DFT results

At the DFT-r2SCAN level, NaMgAs (P4/nmm) (-1.5% uniaxial strain along [100]) shows an energy difference ΔE with respect to the unstrained lattice of 1.289 meV/atom and a uniaxial tensile stress (negative in compression) of -1.218 GPa.
At the rev-vdW-DF2 level, tetragonal tellurium dichloride (P4₂/mnm) shows an electron band mass of 0.56 mₑ.
According to DFT-PBE, BaSrNiWO6 (F-43m) (+1.6% uniaxial strain along [001]) has a net magnetization of 0.20 μ_B/atom.
At the DFT-PBEsol level, trigonal Hg₆S₄SeTe (P3m1) shows a volume of 27.5 Å³ per atom.
At the DFT-PBE level, monoclinic Zr₂Ta₂WRe (C2/m) shows an E_f of -0.22 eV atom⁻¹.
According to r2SCAN+rVV10, rhombohedral GaAsP₂S₆ (R3) (on the lattice of GaAsP2Se6) has a min. optical phonon freq. at Γ (imag. as negative) of -61.94 cm^-1.
At the DFT-PBE level, tetragonal Pb₂AlNbO₆ (P4/mmm) (+1% biaxial strain in the (100) plane) shows a volume of 12.7 Å³ per atom.
When unstrained SiC (F-43m) is measured, the volume is 10.35 Å³/atom (diffraction). At the DFT-PBEsol level, 3C-silicon carbide (+2% biaxial strain in the (111) plane) shows a volume of 10.7 Å³ per atom.
According to DFT (LDA), willemite-II Si3N4 (I-43d) (+1% biaxial strain in the (001) plane) has an energy difference ΔE with respect to the unstrained lattice of 2.145 meV/atom and an average in-plane stress (σxx + σyy)/2 (tensile > 0) of 3.642 GPa.
At the DFT-PBEsol level, rhombohedral Ru₂CoNiPt₄ (R3̄m) (on the lattice of Ru2CoNiAl4) shows a calculated E_gap of 0.00 eV.
According to DFT-PBEsol, β-germanium nitride (started as P63/m) has a volume of 12.4 Å³ per atom.
At the WC level, rhombohedral HfZr₃Se₈ (R3̄m) (+5.4% shear strain between [0001] and [1-100]) shows a density of states N(E) averaged over approximately EF ± 0.4 eV of 0.404 states/eV per atom.
At the r2SCAN+D3(BJ) level, trigonal MgCdZnS₃ (P3m1) (+2.4% biaxial strain in the (0001) plane) shows a mh* (harmonic average over directions) of 0.566 mₑ.
At the DFT (LDA) level, monoclinic InGa₄AlN₆ (Cm) shows a unit cell dimension a of 11.81 Å, a lattice parameter b of 3.195 Å, a cell parameter along the c axis of 7.629 Å, a ρ of 6.036 g/cc, a mean NN distance of 1.927 Å and a β (conventional cell) of 105.3 deg.
According to PET-OMat-S (machine-learned potential), orthorhombic In₄PAs₂Sb (Pmm2) has an E_f of -0.19 eV atom⁻¹.
According to DFT (LDA), InMnO3 (P63/mmc) (remark: not the ground state) has a net magnetization of 0.78 μ_B/atom.